rhombohedral TlVC2 (R3m, #160) was studied in DFT-LDA, where its volume equals 14 Å³ per atom.

anatase TiO$_{2}$ (I4$_{1}$/amd) was studied in SevenNet-0 (machine-learned potential), where its volume equals 12 Å³ per atom. Experiment gives TiO2 (I41/amd) a volume of 11.37 Å³/atom (298 K, diffraction).

Within GFN1-xTB (tight binding), InGa5P3As3 (P31m) is found to have a volume of 23 Å³ per atom.

monoclinic In$_{3}$Sb$_{3}$SeTe$_{4}$S$_{4}$ (Cm) was studied in MACE-MPA-0+D3(BJ) (machine-learned potential), where its volume equals 27 Å³ per atom.